monoclinic BAl3As2P2 (Pm, monoclinic)
functional: SevenNet-0 (machine-learned potential)
bulk elastic modulus: 82 GPa

tetragonal AgTiPt6 (P4/mmm, tetragonal)
functional: PET-MAD-S 1.6 (machine-learned potential)
atomic volume: 15.4 A^3/atom

TiRhCoGa (F-43m)
functional: SevenNet-0 (machine-learned potential)
remark: not the ground state
atomic volume: 13.7 A^3/atom

α-Sn
functional: GFN1-xTB (tight binding)
atomic volume: 34.4 A^3/atom
lab value: volume 34.19 Å³/atom (diffraction)